Simulation summary

When the (11-20) surface of hcp Re [P63/mmc] (5.5 Å film) is calculated with PBEsol (remark: doubtful: it includes the strain energy of another functional's geometry), the E_surf is 3.91 J/m2. When Ca₂Cl₃F [Pn3̄m, #224] is calculated with PBEsol (remark: doubtful: the cell and its end members may not have kept one structure), the enthalpy of mixing ΔH_mix from the Fm3̄m end members CaF₂ and CaCl₂ is 146.1 meV per atom. We ran r2SCAN on FeRu₃ (0001) [P6₃/mmc, #194] (10.4 Å thick film) (remark: doubtful: it includes the strain energy of another functional's geometry) and found that its E_surf is 2.82 J/m2. We ran LDA on V₂Cl (001) [C222, #21] (11.5 Å thick film) (remark: doubtful: it includes the strain energy of another functional's geometry) and found that its E_surf is 4.42 J/m2. We ran SevenNet-0 (machine-learned potential) on Zr3Ti3NiAl2 [Amm2] and found that its mean atomic volume is 18.4 Å³ per atom. We ran PBE on the (100) surface of ZrNiSi2 [Pmn21] (7.7 Å film) and found that its mean nearest-neighbor separation is 2.433 angstrom, its film thickness (nucleus to nucleus) is 6.086 angstrom and its minimum interatomic distance is 2.305 angstrom. When MgHg₂ (110) [I4/mmm, #139] (13.8 Å thick film) is calculated with PET-OMat-S (machine-learned potential), the E_surf is 0.25 J/m2. When the (11-20) surface of Na2ClBr [R-3m] (11.9 Å film) is calculated with r2SCAN, the E_surf is 0.35 J/m2. We ran PBEsol on δ-tungsten mononitride (112̄0) (4.3 Å thick film) and found that its E_surf is 2.28 J/m2. We ran r2SCAN on WMoSi₄ (110) [P4/mmm, #123] (9.0 Å thick film) and found that its electronic DOS in a window of about ±0.2 eV centered on the Fermi energy is 0.411 states/eV per atom. When Sr₃CrN₃ [P6₃/m, #176] is calculated with r2SCAN, the heat of formation is -0.98 eV atom⁻¹. We ran r2SCAN on the (10-10) surface of Li6AgZn [R-3m] (5.2 Å film) and found that its theoretical energy gap is 0.00 eV. We ran PBE on a neutral Al interstitial in InGa3AlN5 [Cm] (30-atom cell, from the pure elements) and found that its formation energy E_f is 5.00 eV. When MnFe [Pm3̄m, #221] is calculated with r2SCAN, the electronic DOS in a window of about ±0.2 eV centered on the Fermi energy is 0.960 states/eV per atom, the avg. Fermi velocity vF is 4.016 10⁵ m/s, the degree of spin polarisation around EF is 42.40 % and the maximum local spin moment is 2.105 μB. We ran HSE06@PBE on o-hafnia (010) [Pca2₁, #29] (5.1 Å thick film) and found that its VBM depth below vacuum is 8.39 eV. Experiment gives bulk SiC (2H, P63mc) a band gap of 3.2 eV. When wurtzite silicon carbide (101̄0) (film thickness: 13.3 Å, termination: H) is calculated with PBEsol, the theoretical energy gap is 2.45 eV. When AgCu₂Sn (112̄0) [P6̄m2, #187] (8.1 Å thick film) is calculated with r2SCAN+D3(BJ) (remark: doubtful: the cells may differ in a second way, such as a distortion that only some of them made, so their differences needn't come from the stated change), the E_vac − EF is 3.79 eV. When Si₃Ge [P4̄m2, #115] is calculated with PBEsol, the mass density is 3.156 g/cm3, the mean nearest-neighbor separation is 2.367 angstrom, the avg. distance from Si to its 4 NNs is 2.370 angstrom and the avg. distance from Ge to its 4 NNs is 2.392 angstrom. We ran r2SCAN on the point defect V_{As}× (site 1 of 4) in Ga₅PAs₄ [Cm, #8] (cell size N_atoms = 30) and found that its avg. 1NN radial relaxation around the defect (+ outward, − inward) is -0.206 angstrom and its maximum host-atom displacement is 0.723 angstrom. When Al₂NP [R3m, #160] is calculated with PBEsol, the wavenumber of the lowest-lying optical phonon at the Brillouin zone centre (negative if imaginary) is 147.5 cm-1. We ran r2SCAN on the point defect Mg_{Ga} in beta-GaAlO₃ (x_Mg = 25%) and found that its total magnetic moment per cell is 1 μB and its maximum local spin moment is 0.173 μB. We ran SevenNet-0 (machine-learned potential) on P substituting for C (site 2 of 2) in Zr5Al2C3 [C2/m] (1 in 9) and found that its energy of substitution is -0.37 eV. When the (010) surface of ScGa2Al3N6 [C2/m] (8.9 Å film) is calculated with PBE, the CBM depth below vacuum is 4.70 eV. When InScAl₂O₆ (010) [P2₁/c, #14] (7.7 Å thick film) is calculated with PBE, the mean nearest-neighbor separation is 1.824 angstrom, the film thickness (nucleus to nucleus) is 6.657 angstrom and the minimum interatomic distance is 1.739 angstrom. We ran PBEsol on B1 scandium monoselenide (001) (10.8 Å thick film) and found that its mean nearest-neighbor separation is 2.682 angstrom, its film thickness (nucleus to nucleus) is 8.768 angstrom and its minimum interatomic distance is 2.637 angstrom. In experiments on Al0.5Ga1.5O3 (alloy, monoclinic beta, C2/m), the band gap is 5.15 eV (film, XPS energy loss onset). We ran HSE06@PBE on the point defect Al_{Ga}× (site 1 of 3) in Ga₃AlO₆ [Cm, #8] (cell size N_atoms = 30) and found that its theoretical maximum bandgap in the neighbourhood of the Fermi energy is 4.276 eV and its theoretical energy separation between the highest filled and lowest empty states is 4.276 eV. When HfSnO₄ (010) [Cmmm, #65] (3.5 Å thick film) is calculated with HSE06 (remark: doubtful: the gap is so narrow that the bands may be crossed or inverted), the theoretical lowest direct band-gap energy E_dir is 0.621 eV. When WTiSi₂ (010) [P6̄m2, #187] (7.4 Å thick film) is calculated with r2SCAN, the electronic DOS in a window of about ±0.2 eV centered on the Fermi energy is 0.756 states/eV per atom. We ran PET-OMat-S (machine-learned potential) on RhCo (101̄1) [R3̄m, #166] (9.0 Å thick film) and found that its E_surf is 2.10 J/m2. When TiSi₃C₄ (112̄0) [P3m1, #156] (7.8 Å thick film) is calculated with HSE06, the CBM depth below vacuum is 3.60 eV. When InAl₂GaO₆ [R3, #146] is calculated with PW91, the heat of formation is -2.40 eV atom⁻¹. We ran PBE on Ni₂CuSn [Cmcm, #63] and found that its lattice parameter along the a axis is 5.432 angstrom, its b-axis lattice constant is 9.165 angstrom, its lattice parameter c is 4.320 angstrom, its mass density is 9.253 g/cm3, its mean nearest-neighbor separation is 2.569 angstrom and its minimum interatomic distance is 2.541 angstrom.